Computed values

* Ba2SrZr3O9 (space group Cmmm, orthorhombic): PBEsol electron effective mass m* 0.49 m0
* Hf2WVO8 (space group C2/m), -2% biaxial strain in the (001) plane: PBE volume per atom 11.9 Å^3/atom
* ScSbSe2Te (space group R3m, rhombohedral): PBE+D3(BJ) electron effective mass m* 1.38 m0
* CaPbHf2O6 (space group P4/mmm): MACE-MPA-0 (machine-learned potential) (remark: without LO-TO splitting) highest-frequency Γ mode without LO–TO splitting 803 cm^-1
* ordered In0.5Ga0.5N (space group P3m1, trigonal): B3PW91 theoretical band gap 1.49 eV; vs observed: In0.5Ga0.5N (alloy, wurtzite, P63mc): band gap 1.75 eV (film, 295 K, optical absorption)
* Ag2ZnHgAs2S6 (space group P1): r²SCAN ΔEf -0.30 eV per atom
* PdPtGe (space group Amm2, orthorhombic), +1.8% shear deformation between [010] and [001]: LAK electronic DOS in a window of about ±0.2 eV centered on the Fermi energy 0.221 states/eV per atom
* cubic SrF2 (space group Fm-3m), -0.5% biaxial strain in the (110) plane: PBE theoretical band gap 6.79 eV
* MoSb (space group P63/mmc): PBE (remark: doubtful) Fermi velocity averaged over the Fermi surface 3.351 10⁵ m/s
* TaSnS2Se2 (space group P3m1, trigonal), -2.4% (0001) biaxial strain: PBE+D3(BJ) (remark: doubtful) strain energy per atom 13.38 meV per atom
* In3Ga2AsSb4 (space group R3m, rhombohedral), -1.6% (0001) biaxial strain: PBEsol out-of-plane strain ε⊥ for the (0001) orientation 0.964 %
* Mn3Ru3In2C2 (space group P-4m2, tetragonal): r²SCAN (remark: doubtful: it includes the strain energy of another functional's geometry) ΔEf -0.01 eV per atom